Calculations on ThRhAs (space group P-43m) with AM05 (remark: doubtful: it includes the strain energy of another functional's geometry) yield an energy relative to the F-43m ordering of 563.6 meV per atom. Calculations on ZnFe6Ge (space group P4/mmm) with hybrid DFT (HSE06) (remark: doubtful: it relaxed to a cell whose proportions differ from the given one's by over 8%) yield a DOS near E_F (about ±0.2 eV) of 0.380 states/eV per atom, a spin polarization near the Fermi level of -34.76 % and a highest spin moment of any atom of 3.090 Bohr magnetons. Calculations on Ti7Rh (space group Fm-3m) with DFT-PBEsol yield a volume per atom of 16 Å^3/atom. Calculations on As3N5 (space group C2/c) (at 10 GPa) with DFT (r2SCAN) (remark: doubtful: the cell's symmetry or starting geometry may have kept it from a lower structure) yield a longest center-to-vertex distance in the As coordination polyhedron of 1.906 Å and a relative volume change of -18.57 %. With DFT-PBEsol, we obtain for NiFeF6 (space group R-3) (on the lattice of FePdF6) a highest spin moment of any atom of 3.721 Bohr magnetons. With WC, we obtain for B2 PdMn (-2.4% biaxial strain in the (001) plane) (remark: not the ground state) a volume per atom of 15 Å^3/atom. Experiment gives unstrained PdMn (Pm-3m) a volume of 15.63 Å³/atom (diffraction). With DFT (r2SCAN), we obtain for AuPb2O2I (space group R-3m) a ρ_calc of 8.574 g/cm3, a ⟨d_NN⟩ of 2.395 Å, a unit-cell parameter a of 4.041 Å, a unit-cell edge length c of 31.65 Å and a mean Pb-site bond distance (CN = 3) of 2.438 Å. With DFT-PBEsol, we obtain for CoTaSi (space group F-43m) a Poisson's ratio (Hill) of 0.265, an aggregate compressional wave velocity V_P of 6.122 km/s, an isotropic aggregate V_S of 3.462 km/s and a θ_D from the mean sound velocity of 470.6 K. With DFT-PBEsol, we obtain for Ag4Mg5Al (space group P4/mmm) a volume per atom of 18 Å^3/atom. Calculations on In3As2Sb (space group Immm) with hybrid DFT (HSE06) yield a frequency of the lowest Γ-point optical mode (negative values denote imaginary frequencies) of 29.98 cm⁻¹. Calculations on Pt7Pb (space group Fm-3m) (-1% biaxial strain in the (110) plane) with DFT-PBEsol yield a computed band gap E_g of 0.0 eV. With DFT-PBEsol, we obtain for SnSi3O8 (space group Immm) (-2.25% uniaxial strain along [100]) an effective mass of electrons of 0.36 m0. With hybrid DFT (HSE06), we obtain for MnZn3O4 (space group Pmmm) a total magnetic moment per atom of 0.0 μ_B/atom. With PET-MAD-S 1.6 (machine-learned potential), we obtain for PbGe6S2Se5 (space group C2/m) a volume per atom of 23 Å^3/atom. With MACE-MPA-0 (machine-learned potential), we obtain for Al4In2YNd (space group P4/mmm) (remark: without LO-TO splitting) an ω_max(Γ) of 232 cm⁻¹. With DFT-PBEsol, we obtain for Hf2IrSi2 (space group C2/m) (at 2 GPa) a computed band gap E_g of 0.0 eV.